First-principles data

GFN1-xTB (tight binding) gives wurtzite Si$_{0.5}$Ge$_{0.5}$ in P6$_{3}$mc a shear modulus (Hill average) of 37.86 GPa, a Young's modulus (Hill average) of 97.34 GPa and an energy relative to the P3m1 structure of 13.85 meV/atom. DFT-PBE predicts that ordered Mg$_{0.5}$Zn$_{0.5}$S$_{0.5}$Se$_{0.5}$ in R3m has a calculated band gap of 1.69 eV. r²SCAN+D3(BJ) predicts that sphalerite-type CdTe (-0.5% uniaxial strain parallel to [111]) has an energy relative to the unstrained cell of 0.182 meV/atom and a uniaxial stress, positive in tension of -0.262 GPa. DFT-PBEsol predicts that Ti$_{4}$CN$_{3}$ in Cmmm (+0.5% isotropic strain within the (100) plane) has a volume of 9.5 Å³ per atom. rev-vdW-DF2 gives Ge$_{2}$O$_{3}$H$_{2}$ in R$\bar{3}$ a volume of 13.5 Å³ per atom. DFT-PBEsol predicts that Ba$_{2}$ZrPbO$_{6}$ in I4/m ((001) in-plane biaxial strain of +1.6%, no out-of-plane cell relaxation) has a lowest optical phonon at the zone centre (negative if imaginary) of -46.93 cm⁻¹, a mean electronic relative permittivity of 5.392 and a long-wavelength refractive index (mean over directions) of 2.322. GFN1-xTB (tight binding) gives ordered Sn$_{0.625}$Ge$_{0.125}$Si$_{0.25}$ in Cm a volume of 29.1 Å³ per atom. PET-OMat-S (machine-learned potential) predicts that MgSnN$_{2}$ in P3m1 has an elastic constant C44 of 49.95 GPa, a Poisson's ratio (Hill average) of 0.273, a longitudinal speed of sound in a polycrystal of 6.228 km/s, a transverse speed of sound in a polycrystal of 3.478 km/s and an elastic Debye temperature of 473.2 K. DFT-PBEsol gives Mo$_{2}$CoPtSi$_{2}$ in R$\bar{3}$m a density of 8.850 g/cm³, a mean distance to the nearest neighbour of 2.412 Å, a lattice constant a of 4.169 Å, a lattice constant c of 18.78 Å and a mean distance from the Pt site to its 8 nearest neighbours of 2.514 Å. DFT-PBEsol gives Sr$_{2}$SnTiO$_{6}$ in Pmm2 a volume of 12.7 Å³ per atom. DFT-PBEsol predicts that Ti$_{4}$VCN$_{4}$ in Immm (+0.8% isotropic strain within the (001) plane) has a density of states within about 0.2 eV of the Fermi level of 0.466 states/eV per atom, an energy relative to the unstrained cell of 2.296 meV/atom and a mean in-plane stress, positive in tension of 4.953 GPa. PET-OMat-S (machine-learned potential) predicts that alpha-TeVO4 in P21/c (+3% uniaxial strain along [100]) has an energy relative to the unstrained cell of 2.953 meV/atom and a uniaxial stress, positive in tension of 2.368 GPa. SCAN gives FeCo2Ni in C2/m a volume of 11.0 Å³ per atom. DFT-PBE gives ordered ZnS$_{0.5}$Se$_{0.5}$ in P3m1 (+2% isotropic strain within the (0001) plane) a strain normal to the (0001) plane of -1.127 %. DFT-PBE gives NbMoN$_{2}$ in P6$_{3}$/mmc (-3% isotropic strain within the (0001) plane) a density of states within about 0.2 eV of the Fermi level of 0.309 states/eV per atom, an energy relative to the unstrained cell of 44.44 meV/atom and a mean in-plane stress, positive in tension of -23.62 GPa. MACE-MPA-0+D3(BJ) (machine-learned potential) predicts that Hf$_{5}$SiN$_{8}$ in R$\bar{3}$m has a bulk modulus of 217 GPa. PET-OMat-S (machine-learned potential) gives ReAg in Cmmm a lowest optical phonon at the zone centre (negative if imaginary) of -42.24 cm⁻¹. DFT-PBEsol gives PtCuTi in F-43m a volume of 15.9 Å³ per atom. DFT (LDA) predicts that ordered KTa$_{0.5}$Nb$_{0.5}$O$_{3}$ in Fm$\bar{3}$m (under 2.5 GPa) has a volume of 12.3 Å³ per atom. DFT-PBE gives NbRh in P4/mmm a volume of 15.9 Å³ per atom. In the lab, it shows a volume of 15.38 Å³/atom (diffraction). DFT-r2SCAN predicts that B19 MoIr in Pmma has a lattice constant a of 4.437 Å, a lattice constant b of 2.762 Å, a lattice constant c of 4.828 Å, a density of 16.18 g/cm³, a mean distance to the nearest neighbour of 2.717 Å and a shortest distance from Mo to its first shell of neighbours of 2.717 Å. As measured, it has a = 4.429, b = 2.752, c = 4.804 Å (diffraction, on the paper's own axes). DFT-PBE predicts that ordered Ta$_{0.5}$Nb$_{0.5}$P in P$\bar{6}$m2 has a density of states within about 0.2 eV of the Fermi level of 0.183 states/eV per atom, a mean Fermi velocity of 3.354 10⁵ m/s, a shear modulus (Hill average) of 120.5 GPa, a Young's modulus (Hill average) of 299.3 GPa, an elastic constant C11 of 278.3 GPa and an elastic constant C12 of 112.5 GPa. MACE-MPA-0 (machine-learned potential) gives FeRhNi$_{2}$ in P3m1 a shear modulus (Hill average) of 74.45 GPa, a Young's modulus (Hill average) of 196.7 GPa, an elastic constant C11 of 298.9 GPa, an elastic constant C12 of 150.1 GPa, an elastic constant C13 of 109.8 GPa and an elastic constant C33 of 310.5 GPa. DFT (LDA) gives cubic TiC a bulk modulus of 280 GPa. As measured, it has a bulk modulus of 240 GPa. DFT-PBE predicts that ferroelectric LiTaO$_{3}$ in R3c (initialized in the R3c phase) has a volume of 10.8 Å³ per atom. Experimentally, it has a volume of 10.56 Å³/atom (diffraction). HSE06@PBE predicts that MgCd$_{2}$Te$_{3}$ in P6$_{3}$mc has a calculated smallest direct gap of 1.733 eV. rigid-ion Morse (force field) predicts that Sr$_{2}$ZrSnO$_{6}$ in Pmm2 (remark: doubtful) has a lowest optical phonon at the zone centre (negative if imaginary) of 81.05 cm⁻¹. DFT-PBEsol predicts that ordered Sc$_{0.25}$Ga$_{0.25}$Al$_{0.5}$N in Pm (+1.5% isotropic strain within the (010) plane) (remark: without LO-TO splitting) has a top optical phonon of 700 cm⁻¹. DFT-PBEsol gives a nanosheet of SnBiSbSe$_{4}$ (remark: without LO-TO splitting) a top optical phonon of 195 cm⁻¹. DFT-PBE predicts that Ir$_{3}$Ni$_{3}$GeSi$_{2}$ in P$\bar{6}$ (-2.25% isotropic strain within the (0001) plane) has a strain normal to the (0001) plane of 2.677 %. DFT-PBEsol predicts that Pt$_{3}$Al in Pm$\bar{3}$m (+0.8% isotropic strain within the (001) plane) has a density of states within about 0.2 eV of the Fermi level of 0.680 states/eV per atom, a mean Fermi velocity of 3.821 10⁵ m/s, an energy relative to the unstrained cell of 1.922 meV/atom and a mean in-plane stress, positive in tension of 2.600 GPa. DFT-PBE gives TcMn$_{2}$Ga$_{2}$Al$_{10}$ in Cm a net moment of 0.10 μB per atom.